{"formula": "Hf2ZrTiO8", "sg": "P-42m", "case": "+0.75% uniaxial strain along [100]", "xc": "DFT-LDA", "remark": "doubtful", "me* [m0]": 2.01}
{"formula": "MoSb", "sg": "P-6m2", "xc": "PET-MAD-S 1.6 (machine-learned potential)", "minimum optical phonon frequency ω_min at the Γ point (imaginary modes negative) [cm-1]": 224.7}
{"formula": "Na2CoSnO4", "sg": "C2/m", "case": "-1% biaxial strain in the (001) plane", "xc": "DFT (PBE)", "net magnetic moment μ [μB/atom]": 0.38}
{"formula": "CuAlTi2O6", "sg": "R3", "xc": "DFT (r2SCAN)", "cell volume per atom [Å^3/atom]": 9.8}
{"formula": "Cd3HgZn2S6", "sg": "P3m1", "xc": "DFT-LDA", "calculated electronic band gap [eV]": 0.50}
{"formula": "Bi", "case": "2D form", "xc": "PET-OMat-S (machine-learned potential)", "remark": "without LO-TO splitting", "highest phonon wavenumber at q = 0 (without LO–TO splitting) [cm-1]": 145}
{"formula": "Mg3Ti2O7", "sg": "Cmc2_1", "case": "+2.4% biaxial strain parallel to (001), zero out-of-plane strain", "xc": "DFT (PBEsol)", "nearest-neighbor distance averaged over all atoms [Å]": 1.949, "distance from titanium to the closest atom in its first coordination shell [Å]": 1.891, "longest Ti–X distance (X = first-shell neighbor) [Å]": 2.079}
{"formula": "ordered Ga1.5Al0.5O3", "sg": "R3", "xc": "DFT (PBE)", "hole effective mass (harmonic mean over directions) [m0]": 1.543, "polycrystalline shear modulus in the Voigt-Reuss-Hill approximation [GPa]": 97.92, "E_VRH [GPa]": 253.7, "C11 [GPa]": 374.1, "C12 [GPa]": 159.8}
{"formula": "ZrOHCl", "sg": "Pmm2", "case": "under biaxial strain of -1.6% in the (001) plane", "xc": "DFT (PBE)", "remark": "doubtful", "distance from oxygen to the closest atom in its first coordination shell [Å]": 0.992, "longest O–X distance (X = first-shell neighbor) [Å]": 0.992}
{"formula": "ordered Mg0.5Zn0.5Te", "sg": "R3m", "xc": "DFT-LDA", "calculated electronic band gap [eV]": 1.33}
{"formula": "Ag5InAsO6", "sg": "P312", "case": "under biaxial strain of +1% in the (0001) plane", "xc": "DFT (PBEsol)", "cell volume per atom [Å^3/atom]": 13.3}
{"formula": "BaCo2CN", "sg": "Fmmm", "case": "+1.5% biaxial strain in the (001) plane", "xc": "DFT (PBEsol)", "cell volume per atom [Å^3/atom]": 16.9}
{"formula": "rock-salt LaAs", "sg": "Fm-3m", "case": "+4.5% biaxial strain in the (001) plane", "xc": "SevenNet-l3i5 (machine-learned potential)", "remark": "without LO-TO splitting", "highest phonon wavenumber at q = 0 (without LO–TO splitting) [cm-1]": 123}
{"formula": "Ta2WCrP4", "sg": "P3m1", "xc": "DFT (PBEsol)", "enthalpy of formation [eV atom⁻¹]": -0.75}
{"formula": "YSc2In3N6", "sg": "Imm2", "xc": "PET-OMAD-S (machine-learned potential)", "vt (polycrystal) [km/s]": 3.986, "Debye temperature from elastic constants [K]": 568.7}
{"formula": "HfZrVRe3", "sg": "P63mc", "case": "-1.5% biaxial strain in the (0001) plane", "xc": "PET-OMat-S (machine-learned potential)", "cell volume per atom [Å^3/atom]": 16.9}
{"formula": "tetragonal perovskite PbTiO3", "case": "+2% biaxial strain parallel to (110), zero out-of-plane strain", "xc": "DFT (PBE)", "nearest-neighbor distance averaged over all atoms [Å]": 1.994, "distance from oxygen to the closest atom in its first coordination shell [Å]": 1.731, "longest O–X distance (X = first-shell neighbor) [Å]": 2.011}
{"formula": "FePtPd2", "sg": "Fm-3m", "case": "at 2 GPa", "xc": "WC", "DOS within ~0.2 eV of EF [states/eV per atom]": 0.821, "⟨vF⟩ [10⁵ m/s]": 3.036, "spin polarisation in the vicinity of the Fermi level [%]": -18.45, "largest local spin magnetic moment μ_spin [μB]": 3.126}
{"formula": "pyrochlore Yb2Ti2O7", "xc": "DFT (r2SCAN)", "remark": "doubtful: the reference from which the result counts may be unsound", "enthalpy of formation [eV atom⁻¹]": -3.74}
{"formula": "HfZrSi2O8", "sg": "I-4m2", "case": "-1.5% biaxial strain in the (001) plane", "xc": "DFT-LDA", "lattice parameter a [Å]": 6.444, "cell length c [Å]": 5.989, "calculated density [g cm⁻³]": 6.061, "nearest-neighbor distance averaged over all atoms [Å]": 1.689, "distance from zirconium to the closest atom in its first coordination shell [Å]": 2.071, "longest Zr–X distance (X = first-shell neighbor) [Å]": 2.263}
{"formula": "Te-I", "case": "+1.2% strain applied along the [0001] axis", "xc": "rev-vdW-DF2", "cell volume per atom [Å^3/atom]": 34.6, "experimental value": "unstrained Te (P3121): volume 34.00 Å³/atom (diffraction)"}
{"formula": "Ag6GaSb", "sg": "Pmm2", "xc": "PBE+D4", "DOS within ~0.2 eV of EF [states/eV per atom]": 0.287}
{"formula": "SrCo2Ge2O8", "sg": "P1", "xc": "PBE+U", "lattice parameter a [Å]": 5.402, "lattice constant b [Å]": 5.449, "cell length c [Å]": 7.955}
{"formula": "CaMg2N2", "sg": "P-3m1", "xc": "DFT (r2SCAN)", "C33 [GPa]": 193.3, "C44 [GPa]": 97.84, "VRH Poisson's ratio": 0.201, "speed of sound (longitudinal, polycrystalline) [km/s]": 8.686, "vt (polycrystal) [km/s]": 5.313, "Debye temperature from elastic constants [K]": 741.3}